Simulation summary

PBEsol run on triclinic Zn4Hg2S3Se3 (P1, #1) finished: calculated maximum gap around the Fermi energy = 0.411 eV, calculated HOMO-LUMO gap = 0.411 eV
r²SCAN run on monoclinic Cd3Mg3S5Te (Cm, #8), Mg_Cd^{×} (site 3 of 3), 36-atom host supercell finished: calculated maximum gap around the Fermi energy = 1.739 eV, calculated HOMO-LUMO gap = 1.739 eV
TASK run on TiS2I2, two-dimensional (2D) nanosheet finished: calculated maximum gap around the Fermi energy = 1.330 eV, calculated HOMO-LUMO gap = 1.330 eV
r²SCAN run on tetragonal lanthanum niobate (I4_1/a, #88), As_Nb, As doping level: 25% finished: calculated maximum gap around the Fermi energy = 4.682 eV, calculated HOMO-LUMO gap = 4.682 eV [experiment: LaNbO4 (C2/c): optical gap = 4.35 eV (from a fit that allows for excitons, at an unstated temperature, by diffuse reflectance, on a powder)]
HSE06+D3(BJ) run on monoclinic GaIn7Te4Se4 (Pm, #6), P_Te (site 1 of 4), 1/8 substitution finished: calculated maximum gap around the Fermi energy = 0.406 eV, calculated HOMO-LUMO gap = 0.000 eV
HISS run on tetragonal CZTSe (I-42m, #121), O_Se, 1/16 substitution finished: calculated maximum gap around the Fermi energy = 0.783 eV, calculated HOMO-LUMO gap = 0.783 eV [experiment: undoped Cu2ZnSnSe4 (kesterite): band gap = 1.0 eV (direct)]
HSE06 run on hexagonal GaYO3 (P6_3cm, #185), Se_O (site 3 of 4), 1/18 substitution finished: calculated maximum gap around the Fermi energy = 3.548 eV, calculated HOMO-LUMO gap = 3.548 eV
HSE06 run on montroydite (HgO) (Pnma), As substituting for Hg, 1 in 16 finished: calculated maximum gap around the Fermi energy = 1.406 eV, calculated HOMO-LUMO gap = 0.000 eV [experiment: undoped HgO (Pnma): band gap = 2.19 eV (photoconductivity)]
PBEsol run on orthorhombic BiSc2LaO6 (Pmm2, #25), F_i^{×}, 30-atom host supercell finished: calculated maximum gap around the Fermi energy = 2.737 eV, calculated HOMO-LUMO gap = 0.080 eV
evGW0@r2SCAN run on hexagonal-diamond germanium (P6_3/mmc, #194) finished: calculated maximum gap around the Fermi energy = 0.334 eV, calculated HOMO-LUMO gap = 0.334 eV
LDA run on Mo4SSe3Te4 (P1), neutral Se-on-Mo antisite (next to 2 S, 2 Se and 2 Te), 24-atom cell finished: calculated maximum gap around the Fermi energy = 0.206 eV, calculated HOMO-LUMO gap = 0.058 eV
HSE06 run on trigonal ZnHg2MgTe4 (P3m1, #156), Au_Zn, 1/4 substitution finished: calculated maximum gap around the Fermi energy = 0.711 eV, calculated HOMO-LUMO gap = 0.000 eV